{"formula": "ZrMoN2", "sg": "P-3m1", "xc": "SevenNet-l3i5 (machine-learned potential)", "Voigt–Reuss–Hill shear modulus [GPa]": 87.46, "E_Hill [GPa]": 241.3, "elastic constant C11 [GPa]": 411.2, "elastic constant C12 [GPa]": 239.7, "elastic constant C13 [GPa]": 320.6, "elastic constant C33 [GPa]": 496.6}
{"formula": "LiKBr2", "sg": "P4/mmm", "xc": "AM05", "me* [m0]": 0.42}
{"formula": "zinc-blende SiGe", "sg": "F-43m", "expt.": "Si0.5Ge0.5 (alloy, amorphous): optical gap 1.45 eV (film, hydrogenated a-Si,Ge:H, about 50 at.% Ge, glow discharge, Tauc plot)", "xc": "HSE06", "calculated Eg [eV]": 1.2}
{"formula": "CdMgSSe", "sg": "Pmm2, orthorhombic", "xc": "MACE-MPA-0 (machine-learned potential)", "mean atomic volume [Å³ per atom]": 27}
{"formula": "Mn₂AsPSe₆", "case": "isolated sheet", "xc": "HSE03", "net spin moment [μB/atom]": 0.8}
{"formula": "LiGeTaO₅", "sg": "C2/c, monoclinic", "case": "[010] axis strained uniaxially by -1.2%", "xc": "PBE", "me* [m0]": 1.01}
{"formula": "SnSiGe", "sg": "Cm", "xc": "GFN1-xTB (tight binding)", "remark": "without LO-TO splitting", "highest Γ-point phonon frequency [cm⁻¹]": 378}
{"formula": "TiCrC₂", "sg": "R-3m, rhombohedral", "xc": "LDA", "remark": "doubtful: it includes the strain energy of another functional's geometry", "formation enthalpy [eV/atom]": -0.5}
{"formula": "PtNi₃", "sg": "C2/m, monoclinic", "case": "spin-polarized, FM", "xc": "r²SCAN", "density of states N(E) averaged over approximately EF ± 0.4 eV [states/eV per atom]": 0.907, "spin polarization P close to the Fermi level [%]": -63.22, "max. atomic spin moment ms [μ_B]": 0.948}
{"formula": "MoSi2-type TaNi₂", "case": "(100)-plane biaxial strain: +2.25%", "xc": "PBE", "lowest q = 0 optical phonon frequency ν_opt (minus sign if imaginary) [cm⁻¹]": 163.1}
{"formula": "zinc blende cadmium selenide", "expt.": "CdSe (F-43m): Young's modulus 53 GPa (film, on GaSb (211)B substrate, nanoindentation); CdSe (P63mc): shear modulus 15.29 GPa (polycrystal, 295 K, from pulse-echo speeds of sound)", "xc": "PBE+D3(BJ)", "Voigt–Reuss–Hill shear modulus [GPa]": 14.14, "E_Hill [GPa]": 38.83, "elastic constant C11 [GPa]": 61.15, "elastic constant C12 [GPa]": 45.62, "elastic constant C44 [GPa]": 21.12}
{"formula": "β-NiZn", "sg": "Pm-3m, cubic", "case": "[001] axis strained uniaxially by -2.4%", "xc": "PBEsol", "remark": "doubtful", "elastic strain energy [meV/atom]": -0.050}
{"formula": "CdZnTe₂", "sg": "P-4m2, tetragonal", "case": "at the lattice parameters of HgZnTe₂", "xc": "PBE", "bulk modulus B0 [GPa]": 38}
{"formula": "Cd₃In", "sg": "Immm, orthorhombic", "case": "[100] axis strained uniaxially by +1.6%", "xc": "PBEsol", "remark": "doubtful", "⟨vF⟩ [10⁵ m/s]": 11.98, "elastic strain energy [meV/atom]": 1.709}
{"formula": "InScN₂", "sg": "P3m1, trigonal", "xc": "LDA", "remark": "doubtful", "mh* (harmonic average over directions) [m0]": 0.627}
{"formula": "HgTe", "sg": "P3221", "case": "-2% biaxial strain in the (0001) plane", "expt.": "HgTe (F-43m): electron mass 0.029 m_e (2e+15 carriers per cm³, bulk)", "xc": "r²SCAN", "remark": "doubtful", "me* [m0]": 0.26}